DFT results

Crystal, Symmetry, Theory, Result, experiment
MnMgS2, "Pbcn, No. 60", HSE06, theoretical E_g (direct) 3.43 eV, -
UB2O6, "C2/c, No. 15", r²SCAN, theoretical E_g (direct) 2.80 eV, -
LaKSiS4, "P21, No. 4", HSE06, theoretical E_g (direct) 3.83 eV, -
Ba2NBr, "R-3m, No. 166", HSEsol, theoretical E_g (direct) 1.80 eV; mass per unit volume 5.43 g/cm3, -
SrFe2O4·H2O, "Cm, No. 8", r2SCAN+rVV10, theoretical E_g (direct) 1.66 eV, -
AlPt2IBr6, "P-1, No. 2", HSE06, theoretical E_g (direct) 2.22 eV, -
IrBiSe2S, "Pnma, No. 62", HSE06, theoretical E_g (direct) 1.72 eV, -
Fe3CaO6, "C2/c, No. 15", r²SCAN, theoretical E_g (direct) 0.65 eV, -
Cs3Sc2Sb3, P-62m, HSE06, theoretical E_g (direct) 1.02 eV, -
WO3, "P21/m, No. 11", HSE06, theoretical E_g (direct) 3.60 eV, "WO3 (P21/c): smallest direct gap 3.5 eV (direct optical gap, photoelectrochemical)"
K4VSb3O12, R-3m, HSE06, theoretical E_g (direct) 3.32 eV, -
Zr2YLiO6, "Pmn21, No. 31", HSE06, theoretical E_g (direct) 5.84 eV, -
V4Fe2O13, "C2, No. 5", r2SCAN+U, theoretical E_g (direct) 2.63 eV, -
beta-Co2As2O7, -, r2SCAN+U, theoretical E_g (direct) 2.95 eV, -
CsLaNb2O7, P4/mmm, r2SCANh, theoretical E_g (direct) 3.17 eV; mass per unit volume 5.51 g/cm3; decomposition energy ΔE_d (compound minus competing phases) 8 meV per atom, -
AuLaS2, "P21/c, No. 14", HSE06, theoretical E_g (direct) 2.66 eV, -
Ba3Zr2S7, I4/mmm, PBE, theoretical E_g (direct) 0.82 eV, "Ba3Zr2S7 (P42/mnm): band gap 1.28 eV (single crystal, 295 K, photoluminescence peak)"
TcTiMn2O6, "R-3, No. 148", r2SCAN+U, theoretical E_g (direct) 1.58 eV, -
ordered K0.5Na0.5AlS2, "I-4, No. 82", HSEsol, theoretical E_g (direct) 4.55 eV; mass per unit volume 2.18 g/cm3; decomposition energy ΔE_d (compound minus competing phases) 40 meV per atom, -
Mn2Na2Cl3F3, "R32, No. 155", r2SCAN+U, theoretical E_g (direct) 4.41 eV, -
Cr3F7, P-1, r2SCAN+U, theoretical E_g (direct) 2.37 eV, -
Ag2SiP2, "I-42d, No. 122", HSE06, theoretical E_g (direct) 0.57 eV, -
NaHF(BF4), P-1, HSE06, theoretical E_g (direct) 10.02 eV, -
CuTlS, "Pnma, No. 62", HSE06, theoretical E_g (direct) 1.10 eV, -